DFT results

BiSbSTe2, freestanding sheet, biaxial in-plane strain ε = +4.5% by PBEsol => mean distance to the nearest neighbour 2.990 Å, height between the outermost atoms 6.555 Å, shortest distance from S to its first shell of neighbours 2.945 Å, longest distance from S to its first shell of neighbours 3.003 Å
monoclinic Zr3Ge3N8 (space group C2), biaxially strained by +0.5% in the (100) plane by r2SCAN => volume 12.8 Å³/atom
SrPbTi2O6 (space group I-42m), +0.75% biaxial strain in the (110) plane by SevenNet-0 (machine-learned potential) => volume 12.6 Å³/atom
alpha-chromium metal by LDA => volume 10.8 Å³/atom; vs observed: volume 11.99 Å³/atom (diffraction)
hexagonal NaMgP (space group P6_3mc) by PBE => calculated band gap 0.97 eV
hexagonal boron nitride (space group P-6m2), biaxially strained by -1.6% in the (0001) plane by GFN1-xTB (tight binding) => volume 9.0 Å³/atom; vs observed: unstrained BN (F-43m): volume 5.91 Å³/atom (diffraction)
monoclinic Pb2TeS5 (space group C2/c) by PBEsol => hole mass (harmonic mean over directions) 0.415 m_e
hexagonal HfZrMn4 (space group P6_3mc), FM state by PBEsol => density of states within about 0.4 eV of the Fermi level 1.253 states/eV per atom, spin polarisation near the Fermi level 12.90 %, largest spin moment on one atom 0.781 μB
Ti2Ag (space group I4/mmm), +1% biaxial strain in the (001) plane by PBEsol => volume 16.7 Å³/atom
trigonal InGaP2 (space group P3m1), biaxially strained by +1.6% in the (0001) plane by GW (G0W0 from LDA) => calculated band gap 0.86 eV; vs observed: unstrained InGaP2 (alloy, F-43m): band gap 1.9 eV (295 K)
WMoSe6 (space group P4mm) by rSCAN (remark: doubtful) => density of states within about 0.2 eV of the Fermi level 0.301 states/eV per atom
Co3Pd (space group C2/m) by MACE-MPA-0 (machine-learned potential) => bulk modulus 181 GPa
Fe3Au (space group Pm-3m) by EAM (force field) (remark: without LO-TO splitting) => top optical phonon 223 cm-1
ZrPtSe4 (space group P2/m), +1.12% shear strain between [001] and [010] by r²SCAN0 => calculated smallest direct gap 1.764 eV
ScInN2 (space group R-3m), +1% biaxial strain in the (0001) plane by PBEsol => lattice constant a 3.284 Å, lattice constant c 15.48 Å, density 6.469 g/cm³, mean distance to the nearest neighbour 2.275 Å, shortest distance from N to its first shell of neighbours 2.256 Å, longest distance from N to its first shell of neighbours 2.332 Å
RbLaAsCl (space group R3m), +1% biaxial strain in the (0001) plane by PBEsol => volume 33.1 Å³/atom
2H-SnS2 (space group P-3m1), -3.6% uniaxial strain along [1-100] by GW (G0W0 from LDA) => calculated smallest direct gap 2.708 eV; vs observed: unstrained SnS2 (CdI2 type (C6), P-3m1): smallest direct gap 2.88 eV (direct transition, optical absorption)
monoclinic MoW3 (space group P2/m) by EAM (force field) => volume 15.9 Å³/atom
monoclinic Ti2V2Si3Ge (space group Pm), under uniaxial strain of +2% in the [010] direction by r2SCAN => lattice constant a 4.893 Å, lattice constant b 3.714 Å, lattice constant c 6.292 Å, density 5.151 g/cm³, mean distance to the nearest neighbour 2.473 Å, shortest distance from Si to its first shell of neighbours 2.376 Å
tetragonal Mg4NSbCl2 (space group I-4m2) by MS2 => calculated smallest direct gap 1.036 eV
TaMoN2 (space group P-6) by PET-OMat-S (machine-learned potential) => shear modulus (Hill average) 123.9 GPa, Young's modulus (Hill average) 329.6 GPa, elastic constant C11 458.2 GPa, elastic constant C12 282.0 GPa, elastic constant C13 202.8 GPa, elastic constant C33 621.2 GPa
Cr6GaBi (space group P-6m2) by SevenNet-0 (machine-learned potential) => elastic constant C11 164.9 GPa, elastic constant C12 89.48 GPa, elastic constant C13 91.14 GPa, elastic constant C33 230.1 GPa, elastic constant C44 -22.82 GPa
rhombohedral AuGaSn2O6 (space group R3) by SevenNet-0 (machine-learned potential) => bulk modulus 133 GPa
rhombohedral MgZnO2 (space group R3m) by PBE => volume 12.3 Å³/atom